We ran DFT-HSE06 on orthorhombic VNiSi [#62] and found that its elastic Debye temperature θD is 551.4 K.
As measured, MgTiO3 (R-3) has a Debye temperature of 687 K (from elastic constants, from the density and sound velocities measured by Liebermann). We ran DFT-r2SCAN on orthorhombic perovskite magnesium titanate and found that its elastic Debye temperature θD is 829.9 K.